When V substituting for Al in Al2O3 (Pbcn) (1 in 16) is calculated with hybrid DFT (HSE06), the computed maximum gap around the Fermi energy is 3.420 eV, the computed energy gap between occupied and unoccupied states is 3.420 eV and the net spin magnetisation per cell is 2 μB. Measurements on undoped Al2O3 (R-3c) find a band gap of 8.8 eV. When fergusonite GdNbO₄ is calculated with DD-RSH-CAM, the computed maximum gap around the Fermi energy is 6.080 eV, the computed energy gap between occupied and unoccupied states is 6.080 eV and the largest single-site spin moment (m_max) is 6.988 μB. Measurements on it find a band gap of 4.93 eV (monoclinic fergusonite, powder, UV-vis diffuse reflectance). When tetragonal Na₂TiGeO₅ (P4/nmm) is calculated with DFT (r2SCAN), the computed maximum gap around the Fermi energy is 3.861 eV and the computed energy gap between occupied and unoccupied states is 3.861 eV. When the point defect Ga_Fe in tetragonal Cs₃FeBr₅ (I4/mcm) (site fraction 1/4) is calculated with hybrid DFT (HSE06) (remark: doubtful), the computed maximum gap around the Fermi energy is 1.627 eV. When hexagonal BaMnCO₃F₂ (P6₃/m) is calculated with hybrid DFT (HSE06), the computed maximum gap around the Fermi energy is 5.471 eV, the computed energy gap between occupied and unoccupied states is 5.471 eV and the largest single-site spin moment (m_max) is 4.352 μB. When the point defect Ge_Sn⁰ in orthorhombic HfSn₂GeO₈ (Immm) (supercell of 24 atoms) is calculated with DFT (PBEsol), the computed maximum gap around the Fermi energy is 1.186 eV and the computed energy gap between occupied and unoccupied states is 1.186 eV. We ran RS-DDH on SrNiH6 (R-3m) and found that its computed maximum gap around the Fermi energy is 3.575 eV and its computed energy gap between occupied and unoccupied states is 3.575 eV. When the point defect v_O⁰ (4-fold site) in orthorhombic SrCO₃ (Imm2) (supercell of 30 atoms) is calculated with hybrid DFT (HSE06), the computed maximum gap around the Fermi energy is 4.488 eV and the computed energy gap between occupied and unoccupied states is 4.488 eV. When Li substituting for Ge in SrGeBr4 (C2) (1 in 6) is calculated with sX-LDA, the computed maximum gap around the Fermi energy is 2.693 eV, the computed energy gap between occupied and unoccupied states is 0.608 eV, the net spin magnetisation per cell is 1 μB and the largest single-site spin moment (m_max) is 0.244 μB. We ran DFT (PBEsol) on orthorhombic Ag₂CdSiS₄ (Pmn2₁) and found that its computed maximum gap around the Fermi energy is 1.030 eV and its computed energy gap between occupied and unoccupied states is 1.030 eV. Experimentally, Ag2CdSiS4 (Pmn21) has a band gap of 2.56 eV (powder, diffuse reflectance). When tetragonal AlB₂N₂P (I4̄m2) is calculated with TASK, the computed maximum gap around the Fermi energy is 1.653 eV and the computed energy gap between occupied and unoccupied states is 1.653 eV. We ran HISS on Al substituting for In (site 1 of 2) in InGaAs2 (Pmm2) (1 in 6) and found that its computed maximum gap around the Fermi energy is 1.348 eV and its computed energy gap between occupied and unoccupied states is 1.348 eV. Experimentally, Ga0.5In0.5As (alloy, F-43m) has a band gap of 0.72 eV (polycrystal, 300 K, direct, n = 5e16 to 2.5e18 cm-3, photoconductivity). We ran hybrid DFT (HSE06) on monoclinic Ti₃SiO₈ (Cm) and found that its computed maximum gap around the Fermi energy is 4.335 eV and its computed energy gap between occupied and unoccupied states is 4.335 eV. We ran DD-r2SCANH on RbTlS (C2/m) and found that its computed maximum gap around the Fermi energy is 2.850 eV and its computed energy gap between occupied and unoccupied states is 2.850 eV. When the point defect v_Pb⁰ (site 2 of 4) in orthorhombic Pb₇HgTe₈ (Pmmm) (supercell of 32 atoms) is calculated with WC, the computed maximum gap around the Fermi energy is 0.352 eV and the computed energy gap between occupied and unoccupied states is 0.000 eV. We ran r2SCAN+D3(BJ) on Mg3ZnO4 (Cm) and found that its computed maximum gap around the Fermi energy is 3.208 eV and its computed energy gap between occupied and unoccupied states is 3.208 eV. We ran hybrid DFT (HSE06) on Si substituting for Ge (site 1 of 2) in BeCdGe2As4 (I-4) (1 in 10) and found that its computed maximum gap around the Fermi energy is 1.119 eV and its computed energy gap between occupied and unoccupied states is 1.119 eV. We ran DSH on the point defect Ge_C (site 6 of 6) in monoclinic Si₂C₃ (Cm) (site fraction 1/30) and found that its computed maximum gap around the Fermi energy is 1.623 eV and its computed energy gap between occupied and unoccupied states is 1.623 eV. We ran hybrid DFT (HSE06) on the point defect Bi_Sn in cubic Sn₆SiO₈ (F4̄3m) (8.33% Bi substitution) (remark: doubtful: a hybrid seldom loses a moment, so this one has probably kept a false state from its start) and found that its computed maximum gap around the Fermi energy is 0.972 eV, its computed energy gap between occupied and unoccupied states is 0.000 eV, its net spin magnetisation per cell is 0.000 μB and its largest single-site spin moment (m_max) is 0.000 μB. We ran DFT (r2SCAN) on the point defect Na_Li in a sheet of Li₂PdI₆ (site fraction 1/8) and found that its computed maximum gap around the Fermi energy is 0.985 eV and its computed energy gap between occupied and unoccupied states is 0.985 eV. We ran hybrid DFT (HSE06) on tetragonal Cu₂ZnGeTe₄ (I4̄2m) (remark: doubtful) and found that its computed maximum gap around the Fermi energy is 0.405 eV. We ran HISS on rhombohedral LiLa₂FeO₆ (R3̄) (remark: not the ground state) and found that its computed maximum gap around the Fermi energy is 2.868 eV, its computed energy gap between occupied and unoccupied states is 2.868 eV and its largest single-site spin moment (m_max) is 2.847 μB. We ran HSE12 on tetragonal Ba₃PtO₄ (I4/mmm) and found that its computed maximum gap around the Fermi energy is 3.518 eV and its computed energy gap between occupied and unoccupied states is 3.518 eV. We ran DD-PBE0 on the point defect Cd_Sc in wolframite-type ScTaO₄ (P2/c) (site fraction 1/4) (remark: doubtful: the run may have ended in a false, metastable or unconverged electronic or spin state) and found that its computed maximum gap around the Fermi energy is 4.758 eV and its computed energy gap between occupied and unoccupied states is 0.000 eV. We ran HSE12 on the point defect Fe_Ti (site 1 of 2) in trigonal Hf₂ZrTi₂S₁₀ (P3m1) (site fraction 1/6) (remark: doubtful: the run may have ended in a false, metastable or unconverged electronic or spin state) and found that its computed maximum gap around the Fermi energy is 0.573 eV, its computed energy gap between occupied and unoccupied states is 0.000 eV, its net spin magnetisation per cell is 0.500 μB and its largest single-site spin moment (m_max) is 1.516 μB. We ran SCAN+rVV10 on Ca4Sb2S (I-42d) and found that its computed maximum gap around the Fermi energy is 1.422 eV and its computed energy gap between occupied and unoccupied states is 1.422 eV. When a neutral Na vacancy in CsNa2H2F (Immm) (30-atom cell) is calculated with r2SCANh (remark: doubtful: the moment doesn't fit the electron count, so bands are partly filled on this k-mesh), the computed maximum gap around the Fermi energy is 3.437 eV, the computed energy gap between occupied and unoccupied states is 0.000 eV, the net spin magnetisation per cell is 0.750 μB and the largest single-site spin moment (m_max) is 0.061 μB. When the point defect Be_Mg in cubic CaMgRuH₆ (F4̄3m) (site fraction 1/8) is calculated with hybrid DFT (HSE06), the computed maximum gap around the Fermi energy is 3.859 eV and the computed energy gap between occupied and unoccupied states is 3.859 eV. When Pb substituting for Ge (site 2 of 3) in SnGe6Si (I-4) (1 in 24) is calculated with GW (G₀W₀@r2SCAN), the computed maximum gap around the Fermi energy is 0.490 eV and the computed energy gap between occupied and unoccupied states is 0.490 eV. We ran HISS on the point defect Ge_B in a sheet of AgBSe₂ (site fraction 1/8) and found that its computed maximum gap around the Fermi energy is 1.082 eV, its computed energy gap between occupied and unoccupied states is 1.073 eV, its net spin magnetisation per cell is 1 μB and its largest single-site spin moment (m_max) is 0.156 μB. We ran evGW@r2SCAN on a neutral S vacancy in Cd3ZnSSe3 (Pm) (32-atom cell) and found that its computed maximum gap around the Fermi energy is 2.365 eV and its computed energy gap between occupied and unoccupied states is 2.365 eV. When orthorhombic BaCu₂Te₂ (Pnma) is calculated with GW (G₀W₀@r2SCAN), the computed maximum gap around the Fermi energy is 1.002 eV and the computed energy gap between occupied and unoccupied states is 1.002 eV.